W<sub>2</sub>CO (space group P-6m2), at 15 GPa | DFT (PBEsol) | unit-cell edge length a: 2.831 Å | lattice constant c: 5.895 Å | density: 16.06 g/cc | average nearest-neighbour interatomic distance: 2.161 Å | average of the 6 shortest interatomic distances from the W site: 2.203 Å
beta-TaNO (space group P21/c), -3.6% uniaxial strain along [001] | r2SCAN meta-GGA | unit-cell edge length a: 5.003 Å | cell parameter along the b axis: 5.100 Å | lattice constant c: 5.008 Å | density: 11.11 g/cc | average nearest-neighbour interatomic distance: 2.037 Å | shortest Ta–neighbor distance in the first coordination shell: 2.031 Å [lab value: TaNO (baddeleyite (monoclinic), P21/c): a = 4.967, b = 5.035, c = 5.183 Å (300 K, powder XRD, on the paper's own axes)]
InSc<sub>3</sub>YN<sub>5</sub> (space group Cm), +1% equibiaxial strain in (010) | DFT (PBEsol) | unit-cell edge length a: 10.80 Å | cell parameter along the b axis: 3.239 Å | lattice constant c: 8.042 Å | density: 5.518 g/cc | average nearest-neighbour interatomic distance: 2.239 Å | shortest N–neighbor distance in the first coordination shell: 2.193 Å
Si<sub>2</sub>CGe (space group R3m), +3% axial strain in the [0001] direction | DFT (PBE) | unit-cell edge length a: 3.388 Å | lattice constant c: 18.53 Å | density: 3.809 g/cc | average nearest-neighbour interatomic distance: 2.054 Å | shortest Ge–neighbor distance in the first coordination shell: 2.313 Å | longest Ge bond length in the first coordination shell: 2.449 Å
orthorhombic yttrium chromite | PBE+U | unit-cell edge length a: 5.599 Å | cell parameter along the b axis: 7.651 Å | lattice constant c: 5.306 Å [lab value: a = 5.255, c = 7.536 Å (orthorhombic perovskite, Pbnm setting, on the paper's own axes)]
Mn<sub>2</sub>Rh<sub>2</sub>SbBi<sub>3</sub> (space group Pm) | DFT (PBE) | unit-cell edge length a: 5.406 Å | cell parameter along the b axis: 4.346 Å | lattice constant c: 7.546 Å | density: 9.971 g/cc | average nearest-neighbour interatomic distance: 2.728 Å | angle β between the conventional lattice vectors a and c: 90.00 °
Ti<sub>2</sub>VHfO<sub>8</sub> (space group Cmm2), +0.5% equibiaxial strain in (100) | DFT (PBEsol) | unit-cell edge length a: 6.513 Å | cell parameter along the b axis: 6.626 Å | lattice constant c: 6.042 Å | density: 5.773 g/cc | average nearest-neighbour interatomic distance: 1.945 Å | shortest Hf–neighbor distance in the first coordination shell: 2.060 Å
Ti<sub>2</sub>ZrPb<sub>3</sub>O<sub>9</sub> (space group Pm) | DFT (PBEsol) | unit-cell edge length a: 5.786 Å | cell parameter along the b axis: 3.962 Å | lattice constant c: 8.934 Å | density: 8.012 g/cc | average nearest-neighbour interatomic distance: 2.020 Å | angle β between the conventional lattice vectors a and c: 105.5 °